DFT results

MACE-MPA-0 (machine-learned potential) predicts that YSO (space group Cmce) has a bulk modulus B0 of 98 GPa.
SevenNet-0 (machine-learned potential) predicts that Ti4NiPt3Ge4 (space group P-43m) has a bulk modulus B0 of 134 GPa.
PBEsol gives IrPt3Sb8 (space group R-3) a bulk modulus B0 of 125 GPa.
PBEsol predicts that Sr2ZnAsSb (space group Cmc21) has a bulk modulus B0 of 38 GPa.
PET-OMat-S (machine-learned potential) predicts that Ge8S3SeTe4 (space group Cm) has a bulk modulus B0 of 28 GPa.
PBEsol gives MnCo5Ga2 (space group I4/mmm) a bulk modulus B0 of 205 GPa.
CHGNet 0.3.0 (machine-learned potential) predicts that CaFeO2Br (space group C2/m) has a bulk modulus B0 of 48 GPa.
HSE06+D3(BJ) predicts that GaSe (space group Cm) has a bulk modulus B0 of 37 GPa. As measured, GaSe (P-6m2) has a bulk modulus of 35.5 GPa (synchrotron X-ray diffraction in a diamond anvil cell).
SevenNet-l3i5 (machine-learned potential) gives K2MgGeS4 (space group I-42m) a bulk modulus B0 of 23 GPa.
PET-OMat-S (machine-learned potential) gives Sc8TeSe3 (space group Amm2) a bulk modulus B0 of 74 GPa.
MACE-MPA-0 (machine-learned potential) gives Sr3SiS (space group Imma) a bulk modulus B0 of 29 GPa.
r²SCAN gives SrCo3Rh2P2 (space group Cm) a bulk modulus B0 of 148 GPa.
PBEsol gives CaMg2Ir (space group Cmcm) a bulk modulus B0 of 57 GPa.
MACE-MPA-0 (machine-learned potential) gives Zr8GaCo3 (space group P422) a bulk modulus B0 of 113 GPa.
MACE-MPA-0 (machine-learned potential) gives TiNbCo16 (space group C2/m) a bulk modulus B0 of 189 GPa.
EAM (force field) gives Fe2Pt5Ni3 (space group C2/m) a bulk modulus B0 of 212 GPa.
PBEsol gives Zn2Ge2P3Sb (space group C2) a bulk modulus B0 of 73 GPa.
SOGGA predicts that Ir3Cu (space group P4/mmm) has a bulk modulus B0 of 321 GPa.
PBEsol gives Ta4Nb3 (space group R-3m) a bulk modulus B0 of 197 GPa.
PBEsol predicts that Al2BP2As (space group I-4m2) has a bulk modulus B0 of 97 GPa.
r²SCAN gives Hf2Co3Al (space group P63/mmc) a bulk modulus B0 of 185 GPa.
r²SCAN gives In6P2As3Sb (space group Pmm2) a bulk modulus B0 of 57 GPa.
rev-vdW-DF2 gives Si4SeS (space group P-1) (remark: doubtful: it relaxed to a cell whose proportions differ from the given one's by over 8%) a bulk modulus B0 of 38 GPa.
PBEsol predicts that La3IrPt2 (space group C2/m) has a bulk modulus B0 of 97 GPa.
PBEsol predicts that Hf2TiGe2 (space group P4/mbm) has a bulk modulus B0 of 145 GPa.
PET-OMAD-S (machine-learned potential) gives In4Al2P3SbAs2 (space group R3) a bulk modulus B0 of 60 GPa.
PET-OMat-S (machine-learned potential) gives Cd4HgSe2Te3 (space group R3m) a bulk modulus B0 of 37 GPa.
PBEsol predicts that LaScPd2 (space group P4/mmm) has a bulk modulus B0 of 95 GPa.
PBEsol predicts that Zn4Si3GeO12 (space group P-1) has a bulk modulus B0 of 251 GPa.
PBEsol gives BaSr2Pd2 (space group Cmc21) a bulk modulus B0 of 26 GPa.
PBEsol gives Nb5Mo4 (space group I4/mmm) a bulk modulus B0 of 224 GPa.
r²SCAN gives La8Sb4AsS3 (space group C2/m) a bulk modulus B0 of 64 GPa.